LDA gives the (11-20) surface of magnesium germanium nitride [R3m] (9.6 Å thin film) an ionisation energy of 5.13 eV. LDA predicts that a neutral Fe antisite on the Sn site (Fe_Sn) in SnFe3 [Fm-3m] (32-atom supercell, Sn-rich conditions) (remark: doubtful: it includes the strain energy of another functional's geometry) has a defect formation enthalpy ΔHf of 0.25 eV. GGA-PBEsol gives the (11-20) surface of MoW2N3 [P-6m2] (8.5 Å thin film) a mean distance to the closest neighbouring atom of 2.104 Å, a distance between the top and bottom atomic planes of the slab of 7.009 Å and a shortest nearest-neighbor distance of 2.044 Å. GGA-PBE predicts that wurtzite BP [P63mc] has a computed band-gap energy of 1.08 eV. In the lab, BP (F-43m) shows a band gap of 2.0 eV (300 K). BLYP predicts that NiCoFe2 [P4/mmm] has a DOS near EF (about ±0.2 eV) of 1.105 states/eV per atom, an average vF of 2.489 10⁵ m/s, a spin polarization near the Fermi level of -76.69 % and a highest spin magnetic moment among all atomic sites of 2.670 μ_B. r²SCAN predicts that a 2D form of silicon phosphide has an ionisation energy of 6.03 eV. rev-vdW-DF2 predicts that Nb4S3Se4Te [Cm] has a computed band-gap energy of 0.00 eV. GGA-PBEsol predicts that the (11-20) surface of Nb2CN [P3m1] (4.9 Å film) has a computed band-gap energy of 0.00 eV.